compound	symmetry	functional	average volume per atom [Å³/atom]	observed
ZrN (zirconium nitride)	P6$_3$/mmc	PET-MAD-S 1.6 (machine-learned potential)	12.0	ZrN (Fm-3m): volume = 11.99 Å³/atom (diffraction)